How well do first-principles methods describe C6H6KNaO7 (P-1)?

Volume: calculated: r2SCAN+rVV10 10.18 Å³/atom | expt.: 10.74 Å³/atom (diffraction)